{"formula": "L12 trinickel aluminide", "case": "+2.4% (110) biaxial strain", "xc": "r2SCAN+SOC", "net moment [μB per atom]": 0.22, "experiment": "unstrained Ni3Al (Pm-3m): saturation moment per atom = 0.0563 μB (magnetization measurement)"}
{"formula": "FeIn2Si", "sg": "P63/mmc", "xc": "r²SCAN", "remark": "doubtful: it relaxed to a cell whose proportions differ from the given one's by over 8%", "net moment [μB per atom]": 0.59}
{"formula": "HfRh2Fe", "sg": "P4/mmm", "xc": "TASK", "remark": "not the ground state", "net moment [μB per atom]": 0.96}
{"formula": "BaCuAgVS4", "sg": "C2", "xc": "GGA-PBEsol", "net moment [μB per atom]": 0.13}
{"formula": "Mn3CuN", "sg": "P-4m2", "case": "on the lattice of Mn3GaN", "xc": "GGA-PBEsol", "net moment [μB per atom]": 0.00}
{"formula": "Ni2Co3Pd", "sg": "P-6m2", "case": "-1% biaxial strain in the (11-20) plane", "xc": "r²SCAN", "net moment [μB per atom]": 1.25}
{"formula": "Fe3PdB2", "sg": "Fmm2", "xc": "PBEsol+SOC", "net moment [μB per atom]": 1.10}
{"formula": "K2CuF2Br2", "sg": "C2/m", "xc": "GGA-PBEsol", "net moment [μB per atom]": 0.14}
{"formula": "CoAuCu", "sg": "P3m1", "case": "+1% (11-20) biaxial strain", "xc": "r2SCAN+rVV10", "net moment [μB per atom]": 0.64}
{"formula": "Mo2Mn3Si", "sg": "R-3m", "xc": "GGA-PBEsol", "net moment [μB per atom]": 0.60}
{"formula": "Fe3MnB2", "sg": "Fmm2", "xc": "HISS", "net moment [μB per atom]": 1.98}
{"formula": "Co2CuAl", "sg": "I4/mmm", "xc": "PBEsol+SOC", "net moment [μB per atom]": 0.53}
{"formula": "Sc2V2O7", "sg": "C2/m", "xc": "DFT-LDA", "net moment [μB per atom]": 0.18}
{"formula": "NaRuF6", "sg": "R-3", "xc": "HSE", "remark": "doubtful: it relaxed to a cell whose proportions differ from the given one's by over 8%", "net moment [μB per atom]": 0.38}
{"formula": "MgRuO4Cl", "sg": "C2/m", "xc": "rev-vdW-DF2", "net moment [μB per atom]": 0.15}
{"formula": "NbAgCo2Ni2", "sg": "Imm2", "xc": "DFT-LDA", "net moment [μB per atom]": 0.05}
{"formula": "Cs2LiMoF6", "sg": "Fm-3m", "xc": "Hartree-Fock", "net moment [μB per atom]": 0.30}
{"formula": "MoRuNiAl", "sg": "F-43m", "xc": "r2SCAN+SOC", "net moment [μB per atom]": 0.32}
{"formula": "Co3Ge", "sg": "Pm-3m", "xc": "GGA-PBEsol", "net moment [μB per atom]": 0.68}
{"formula": "ScVSi", "sg": "P4/nmm", "xc": "optB88-vdW", "net moment [μB per atom]": 0.15}
{"formula": "MnNi5", "sg": "Cmmm", "case": "under +3.38% shear between [100] and [010]", "xc": "SOGGA", "net moment [μB per atom]": 0.98}
{"formula": "CrRh5", "sg": "Cmmm", "xc": "AM05", "net moment [μB per atom]": 0.11}
{"formula": "VCrIr3Fe3", "sg": "P-6m2", "xc": "DFT-LDA", "remark": "doubtful", "net moment [μB per atom]": 0.43}
{"formula": "SmIr2Ge2", "sg": "I4/mmm", "xc": "HSEsol", "net moment [μB per atom]": 1.19}
{"formula": "SnV3CGe3", "sg": "P3m1", "case": "on the lattice of SnSi3CGe3", "xc": "rMS-RPBEl", "remark": "doubtful: the cell isn't fully relaxed", "net moment [μB per atom]": 0.37}
{"formula": "FeIn", "sg": "P4/mmm", "xc": "DFT-LDA", "net moment [μB per atom]": 0.90}
{"formula": "CoNiHg2", "sg": "P4/mmm", "xc": "rev-vdW-DF2", "net moment [μB per atom]": 0.20}
{"formula": "MgVO2", "sg": "C2/m", "case": "+1% uniaxial strain parallel to [100]", "xc": "MGGAC", "net moment [μB per atom]": 0.00}
{"formula": "VCo2Al", "sg": "Fm-3m", "xc": "BLYP", "net moment [μB per atom]": 0.50, "experiment": "net moment = 0.487 μB/atom"}
{"formula": "Cr2Pt3", "sg": "I4/mmm", "xc": "GGA-PBEsol", "remark": "doubtful", "net moment [μB per atom]": 0.13}
{"formula": "CoNi2Ga", "sg": "P4/mmm", "case": "-3% uniaxial strain parallel to [001]", "xc": "GGA-PBEsol", "net moment [μB per atom]": 0.48}
{"formula": "CuBi2CrO6", "sg": "C2/m", "xc": "r2SCAN+rVV10", "net moment [μB per atom]": 0.30}